Computed values

When Au5Si (space group P-62m) is calculated with WC, the volume per atom is 17.0 A^3/atom.
When Ga2AlAsSb2 (space group P3m1) is calculated with PBEsol (remark: without LO-TO splitting), the ω_max(Γ) is 326 cm^-1.
We ran MACE-MPA-0 (machine-learned potential) on Y₂SiS (space group I4₁/amd) and found that its arithmetic mean of the Voigt and Reuss shear moduli is 46.62 GPa, its E_VRH is 116.5 GPa, its second-order elastic constant C11 is 192.2 GPa, its second-order elastic constant C12 is 22.68 GPa, its second-order elastic constant C13 is 21.41 GPa and its second-order elastic constant C33 is 181.5 GPa.
When LiICl₂ (space group P6₃/mmc) is calculated with r2SCAN+D4, the computed direct band gap is 1.066 eV.
Measurements on AgGaTe2 (I-42d) find a volume of 29.51 Å³/atom (diffraction). We ran rev-vdW-DF2 on chalcopyrite AgGaTe₂ and found that its volume per atom is 31.8 A^3/atom.
When Mg₄AuCu (space group I422) is calculated with PET-MAD-S 1.6 (machine-learned potential), the lowest optical-branch frequency at the BZ center (negative for an imaginary mode) is 105.5 cm^-1.
When Ag2ZnGeTe4 (space group I-42m) is calculated with PET-OMat-S (machine-learned potential), the lowest optical-branch frequency at the BZ center (negative for an imaginary mode) is 33.67 cm^-1.
We ran PBEsol+DMFT on ordered Ta₀.₅Nb₀.₅W₀.₅Mo₀.₅ (space group P4mm) and found that its maximum long-time d-shell magnetic moment in the paramagnetic phase is 0.055 μ_B, its maximum instantaneous local moment of a d shell is 1.738 μ_B and its QP mass enhancement is 1.043.
We ran PBEsol on SrCaS2 (space group R-3m) and found that its formation energy is -2.21 eV atom⁻¹.
When Co₃Si (space group Pm3̄m) (+1.5% biaxial strain in the (111) plane, other dimensions held) is calculated with HSE06 (remark: without LO-TO splitting), the ω_max(Γ) is 298 cm^-1.
When ReFe₂In (space group Fm3̄m) (on the lattice of MnFe2In) is calculated with v2-sregTM, the computed energy gap is 0.00 eV.
When ordered Mg₀.₂Cd₀.₈Se₀.₂S₀.₈ (space group I4̄) is calculated with r2SCAN+D4 (remark: doubtful: it includes the strain energy of another functional's geometry), the formation energy is -0.98 eV atom⁻¹.
We ran vdW-DF-C09 on spinel MgTi₂O₄ (remark: without LO-TO splitting) and found that its ω_max(Γ) is 647 cm^-1.
We ran PBEsol on ordered La₃As₁.₅P₀.₅ (space group Cm) and found that its density of states within about 0.4 eV of the Fermi energy is 0.874 states/eV per atom, its frequency of the highest optical mode at Γ in the computed cell is 253.0 cm^-1 and its alloy formation enthalpy from the P3̄m1 parent compounds La₃P₂ and La₃As₂ is 1.490 meV atom⁻¹.
When ScSn₃C₃N (space group Pm) is calculated with PBEsol, the v_t (polycrystal) is 3.342 km/s and the elastic Debye temperature θ_D is 443.9 K.
When BaMg₂AsSb (space group P3m1) is calculated with HSE06, the computed energy gap is 1.36 eV.